formula  symmetry  method  result  measured
CTeO5  P-1  r²SCAN+rVV10  cell volume per atom 12.3 Å3/atom  -
orthorhombic MgRu2O5  No. 63  r2SCAN  net spin moment 0.00 μB/atom  -
cubic MnO2  No. 205  r²SCAN+U  maximum atomic magnetic moment μ_max 2.63 Bohr magnetons; μ_0M_s 0.00 T; E(lowest non-FM order) − E(FM) -26 meV per magnetic atom  MnO2 (P42/mnm): ordered moment = 2.34 μB (for Mn)
monoclinic LiLa3TiO7  No. 4  r2SCAN  bulk modulus B0 99 GPa  -
trigonal Cr5Ge  No. 164  r2SCAN  D_calc 7.04 g/cm3; energy relative to competing phases 26 meV atom⁻¹; cohesive energy Ec 3.53 eV per atom; DOS at EF 0.42 per eV per atom  -
orthorhombic Mo4RhB4  No. 38  r2SCAN  cell volume per atom 10.8 Å3/atom  -
cubic ZrTcZn4  No. 216  r2SCAN  bulk modulus B0 154 GPa  -
orthorhombic CuZnGaS3  No. 21  r2SCAN  shear modulus 38 GPa; Young's modulus (Y) 99 GPa  -